Computed values

Compound & Symmetry & Case & Method & Remark & Theoretical band gap [eV] & experimental value \\
\hline
wurtzite InN & P63mc & - & HSE06+D3(BJ) & - & 0.58 & band gap 0.69 eV (wurtzite, 0 K) \\
Al8AsPSb6 & Amm2 & - & PBEsol+SOC & - & 0.54 & - \\
PbSnSSe & R3m & - & HSE06@PBE & - & 0.15 & - \\
BiSbSe$_2$I$_2$ & P2$_1$/m, monoclinic & sheet, 2-layer-thick film & HSEsol & - & 2.00 & - \\
hexagonal ZnTe & P6$_3$mc, hexagonal & - & PBE0@PBE & - & 2.96 & ZnTe (P63mc): band gap 2.3 eV (nanostructure, micro-photoluminescence of single nanowires at room temperature) \\
W$_3$MoS$_4$Se$_4$ & Pm, monoclinic & - & DFT (LDA) & - & 0.75 & - \\
SnSb$_2$Te$_4$ & R-3m, rhombohedral & sheet, 2-layer-thick film & HSEsol & - & 0.53 & - \\
TiAu3 & I4/mmm & (100) surface, 4.3 Å film & DFT-PBE & - & 0.00 & - \\
theta-Al$_2$O$_3$ & - & - & HSEsol & - & 6.36 & band gap 7.4 eV (θ) \\
alpha-GeSe & - & sheet, 1 layer thick & HSE06@PBE & - & 1.59 & GeSe (Pnma): band gap 1.26 eV (nanostructure, 4 layers, diffuse reflectance) \\
SrGaSiH & P3m1, trigonal & - & HSE06@PBE & - & 0.98 & - \\
InGaO$_3$ & R32, rhombohedral & - & DFT (LDA) & - & 1.30 & InGaO3 (β-Ga2O3 type, C2/m): band gap 3.3 eV (approximate) \\
AlNbN$_2$Br$_2$ & Pm, monoclinic & sheet, 2-layer-thick film & vdW-DF-cx & - & 1.02 & - \\
AuPS$_4$(100) surface & I-4, tetragonal & film 13.1 angstroms in thickness & HSEsol & - & 1.20 & - \\
cubic GaSb(110) surface & - & film 6.6 angstroms in thickness & DFT-PBE & doubtful: the gap is so narrow that the bands may be crossed or inverted & 0.12 & bulk GaSb (cubic, F-43m): band gap 0.7 eV (300 K) \\
TiO$_2$(010) surface & Pnma, orthorhombic & film 9.4 angstroms in thickness & DFT-r2SCAN & - & 3.34 & bulk TiO2 (phase not stated): band gap 3.0 eV (298 K) \\
Cs$_2$SiP$_2$ & Ibam, orthorhombic & - & HSE06@PBE & - & 2.07 & - \\
ordered Si$_{0.5}$Ge$_{0.5}$(11-20) surface & R-3m, rhombohedral & hydrogen-terminated film, 7.9 Å thick & HSE06@PBE & - & 1.82 & Si0.5Ge0.5 (alloy, amorphous): optical gap 1.43 eV (film, hydrogenated a-Si,Ge:H, about 50 at.% Ge, magnetron sputtered, Tauc plot) \\
niningerite (MgS) & - & (001) slab, film 12.9 angstroms in thickness & AM05 & - & 2.61 & - \\
GaS & P6$_3$mc, hexagonal & - & HSE06@PBE & - & 2.25 & GaS (P63/mmc): band gap 2.5 eV \\
YCI & - & sheet & DFT-r2SCAN & - & 0.00 & - \\
Al$_2$GaInP$_4$ & Pm, monoclinic & - & DFT-PBEsol & - & 1.41 & - \\
Sc$_2$VN$_3$(10-10) surface & P-3m1, trigonal & film 7.9 angstroms in thickness & DFT-PBE & - & 0.00 & - \\
Al$_8$P$_4$Sb$_3$As & R3m, rhombohedral & - & PBE0@PBE & - & 1.85 & - \\
ordered NiGe$_{0.5}$Si$_{0.5}$(110) surface & Pmm2, orthorhombic & film 4.6 angstroms in thickness & PW91 & - & 0.00 & - \\
Janus SnSSe & - & sheet, 1 layer thick & DFT (LDA) & - & 0.85 & SnSSe (alloy, P-3m1): band gap 1.59 eV (nanostructure, diffuse reflectance) \\
Nb$_3$AsP$_2$ & Cm, monoclinic & - & WC & - & 0.00 & - \\
BaSi$_2$(11-20) surface & P6/mmm, hexagonal & film 8.2 angstroms in thickness & PW91 & - & 0.00 & bulk BaSi2 (Pnma): band gap 1.3 eV \\
ordered In$_{0.5}$Ga$_{0.5}$P(11-20) surface & P3m1, trigonal & film 6.0 angstroms in thickness & DFT-PBEsol & - & 1.04 & bulk In0.5Ga0.5P (alloy): band gap 1.99 eV (13 K, direct) \\
Pb3Sn2S5 & C2/m & - & DFT-PBE & doubtful: the gap is so narrow that the bands may be crossed or inverted & 0.06 & - \\
HgZnSSe(11-20) surface & P3m1, trigonal & film 4.0 angstroms in thickness & RPBE & - & 2.35 & - \\
GeO2 & Pa-3 & (001) surface, 4.8 Å film & DFT-r2SCAN & - & 1.55 & bulk GeO2 (rutile, P42/mnm): band gap 4.6 eV \\